{"formula": "VSe", "sg": "Cmcm", "xc": "GGA-PBEsol", "lattice constant a [Å]": 3.775, "lattice constant b [Å]": 5.939, "lattice constant c [Å]": 5.942, "density [g/cm³]": 6.478, "mean distance to the nearest neighbour [Å]": 2.549}
{"formula": "LuLaCO", "sg": "R3m", "case": "uniaxially strained by -3% along [0001]", "xc": "GGA-PBEsol", "lattice constant a [Å]": 3.583, "lattice constant c [Å]": 17.07, "density [g/cm³]": 8.972, "mean distance to the nearest neighbour [Å]": 2.466, "shortest distance from C to its first shell of neighbours [Å]": 2.441, "longest distance from C to its first shell of neighbours [Å]": 2.555}
{"formula": "MoW₂NbS₈", "sg": "Pmm2", "case": "ε_biax = +2% in the (010) plane", "xc": "PBE+D3(BJ)", "lattice constant a [Å]": 3.255, "lattice constant b [Å]": 11.90, "lattice constant c [Å]": 5.644, "density [g/cm³]": 6.174, "mean distance to the nearest neighbour [Å]": 2.422, "shortest distance from S to its first shell of neighbours [Å]": 2.412}
{"formula": "SnF₂Br₂", "sg": "Cmmm", "case": "ε_biax = -1.2% in the (010) plane", "xc": "r²SCAN+D3(BJ)", "lattice constant a [Å]": 4.128, "lattice constant b [Å]": 15.87, "lattice constant c [Å]": 4.125, "density [g/cm³]": 3.892, "mean distance to the nearest neighbour [Å]": 2.215, "shortest distance from Sn to its first shell of neighbours [Å]": 2.062}
{"formula": "ordered As₂Se₁.₅S₁.₅", "case": "two-dimensional crystal, uniaxial strain of +4% parallel to the shortest primitive vector", "xc": "GGA-PBEsol", "lattice constant a [Å]": 4.307, "lattice constant b [Å]": 11.59, "mean distance to the nearest neighbour [Å]": 2.314, "height between the outermost atoms [Å]": 2.773, "shortest distance from Se to its first shell of neighbours [Å]": 2.392, "longest distance from Se to its first shell of neighbours [Å]": 2.449}
{"formula": "AlGaInAs₃", "sg": "P3m1", "xc": "GGA-PBE", "lattice constant a [Å]": 4.166, "lattice constant c [Å]": 10.22, "density [g/cm³]": 4.718, "mean distance to the nearest neighbour [Å]": 2.511}
{"formula": "Sn₄Co₂Gd", "sg": "Pnma", "xc": "PBE+U", "lattice constant a [Å]": 18.24, "lattice constant b [Å]": 4.354, "lattice constant c [Å]": 7.108}
{"formula": "Ni₃PtSi₄", "sg": "Pm", "xc": "r²SCAN", "lattice constant a [Å]": 5.235, "lattice constant b [Å]": 3.401, "lattice constant c [Å]": 5.719, "density [g/cm³]": 7.884, "mean distance to the nearest neighbour [Å]": 2.301, "β of the conventional cell [°]": 90.21}
{"formula": "SnGe₇Si₄", "sg": "P3m1", "xc": "GGA-PBEsol", "lattice constant a [Å]": 3.994, "lattice constant c [Å]": 19.80, "density [g/cm³]": 4.489, "mean distance to the nearest neighbour [Å]": 2.434, "shortest distance from Ge to its first shell of neighbours [Å]": 2.403, "longest distance from Ge to its first shell of neighbours [Å]": 2.476}
{"formula": "NbMo2ReS8", "sg": "Imm2", "case": "-1.5% biaxial strain in the (010) plane", "xc": "PBE+D3(BJ)", "lattice constant a [Å]": 3.113, "lattice constant b [Å]": 24.31, "lattice constant c [Å]": 5.394, "density [g/cm³]": 5.919, "mean distance to the nearest neighbour [Å]": 2.390, "shortest distance from S to its first shell of neighbours [Å]": 2.382}
{"formula": "Co₁₇La₂C₃", "sg": "R3̄m", "xc": "GGA-PBE", "lattice constant a [Å]": 8.715, "lattice constant c [Å]": 12.17}
{"formula": "ordered Ga₀.₄Al₀.₆As₀.₆Sb₀.₄", "sg": "R3m", "case": "ε_biax = +1% in the (112̄0) plane", "xc": "GGA-PBEsol", "lattice constant a [Å]": 4.176, "lattice constant c [Å]": 51.44, "density [g/cm³]": 4.453, "mean distance to the nearest neighbour [Å]": 2.521, "shortest distance from As to its first shell of neighbours [Å]": 2.472, "longest distance from As to its first shell of neighbours [Å]": 2.535}
{"formula": "Zr₅Te₂Se₂", "sg": "C2/m", "case": "ε_biax = -1% in the (100) plane", "xc": "DFT-LDA", "lattice constant a [Å]": 14.73, "lattice constant b [Å]": 3.656, "lattice constant c [Å]": 9.991, "density [g/cm³]": 7.287, "mean distance to the nearest neighbour [Å]": 2.764, "shortest distance from Se to its first shell of neighbours [Å]": 2.702}
{"formula": "ordered InSb₀.₈As₀.₂", "sg": "R3m", "case": "uniaxially strained by +3% along [0001]", "xc": "GGA-PBEsol", "lattice constant a [Å]": 4.523, "lattice constant c [Å]": 57.41, "density [g/cm³]": 5.565, "mean distance to the nearest neighbour [Å]": 2.778, "shortest distance from As to its first shell of neighbours [Å]": 2.677, "longest distance from As to its first shell of neighbours [Å]": 2.735}
{"formula": "Mg₃P₂ (magnesium phosphide)", "sg": "P3̄m1", "case": "ε_biax = +0.5% in the (0001) plane", "xc": "GGA-PBEsol", "lattice constant a [Å]": 4.157, "lattice constant c [Å]": 6.460, "density [g/cm³]": 2.316, "mean distance to the nearest neighbour [Å]": 2.588, "shortest distance from P to its first shell of neighbours [Å]": 2.527, "longest distance from P to its first shell of neighbours [Å]": 2.830, "measured": "unstrained Mg3P2 (cubic, anti-Mn2O3 type, Ia-3): density = 2.06 g/cm³"}
{"formula": "tetragonal bismuth oxychloride", "case": "P = 6 GPa", "xc": "PBE+D3(BJ)", "lattice constant a [Å]": 3.852, "lattice constant c [Å]": 6.971, "density [g/cm³]": 8.362, "mean distance to the nearest neighbour [Å]": 2.537, "shortest distance from O to its first shell of neighbours [Å]": 2.305, "longest distance from O to its first shell of neighbours [Å]": 2.305, "measured": "BiOCl (PbFCl type, P4/nmm) at ambient pressure: a = 3.891, c = 7.369 Å (299 K); BiOCl (tetragonal, P4/nmm) at ambient pressure: density = 7.72 g/cm³ (298 K)"}
{"formula": "ordered Ge₀.₅Si₀.₅O₂", "sg": "P4̄2₁m", "case": "P = 2.5 GPa", "xc": "r²SCAN", "lattice constant a [Å]": 4.279, "lattice constant c [Å]": 5.552, "density [g/cm³]": 5.380, "mean distance to the nearest neighbour [Å]": 1.787, "mean distance from the Ge site to its 6 nearest neighbours [Å]": 1.872}
{"formula": "AlGa₃In₂Sb₆", "sg": "Pmm2", "case": "ε_biax = +2.4% in the (100) plane", "xc": "GGA-PBEsol", "lattice constant a [Å]": 4.355, "lattice constant b [Å]": 13.62, "lattice constant c [Å]": 6.410, "density [g/cm³]": 5.226, "mean distance to the nearest neighbour [Å]": 2.713, "shortest distance from In to its first shell of neighbours [Å]": 2.816}
{"formula": "Al₄GaBN₆", "sg": "Cm", "case": "P = 3 GPa", "xc": "GGA-PBE", "lattice constant a [Å]": 11.21, "lattice constant b [Å]": 3.050, "lattice constant c [Å]": 7.178, "density [g/cm³]": 3.815, "mean distance to the nearest neighbour [Å]": 1.789}
{"formula": "scandium aluminate perovskite", "case": "uniaxially strained by +1.5% along [001]", "xc": "GGA-PBEsol", "lattice constant a [Å]": 5.210, "lattice constant b [Å]": 7.175, "lattice constant c [Å]": 4.999, "density [g/cm³]": 4.263, "mean distance to the nearest neighbour [Å]": 1.934, "shortest distance from Al to its first shell of neighbours [Å]": 1.896, "measured": "ScAlO3 (Pnma): a = 5.232, b = 7.205, c = 4.937 Å (283 K, diffraction, on the paper's own axes); unstrained ScAlO3 (perovskite, Pnma): density = 4.28 g/cm³"}
{"formula": "Ga₆Fe₆Er", "sg": "Immm", "xc": "GGA-PBE", "lattice constant a [Å]": 5.020, "lattice constant b [Å]": 8.488, "lattice constant c [Å]": 8.643}
{"formula": "ordered In₀.₅Ga₀.₅S", "case": "two-dimensional crystal, uniaxial strain of +0.5% parallel to the shortest primitive vector", "xc": "GGA-PBE", "lattice constant a [Å]": 3.768, "lattice constant b [Å]": 6.527, "mean distance to the nearest neighbour [Å]": 2.397, "height between the outermost atoms [Å]": 4.976, "longest distance from Ga to its first shell of neighbours [Å]": 2.658, "transverse strain in the plane [%]": -0.121}
{"formula": "PbZrO₃ (lead zirconate)", "sg": "Amm2", "xc": "GGA-PBE", "lattice constant a [Å]": 4.165, "lattice constant b [Å]": 5.926, "lattice constant c [Å]": 6.085, "density [g/cm³]": 7.659, "mean distance to the nearest neighbour [Å]": 2.113, "measured": "a = 4.134, b = 5.89, c = 5.897 Å (diffraction, on the paper's own axes); PbZrO3 (Pbam): density = 8.3 g/cm³"}
{"formula": "Ga₂InP₃", "sg": "Imm2", "xc": "GGA-PBEsol", "lattice constant a [Å]": 3.936, "lattice constant b [Å]": 11.83, "lattice constant c [Å]": 5.597, "density [g/cm³]": 4.423, "mean distance to the nearest neighbour [Å]": 2.381}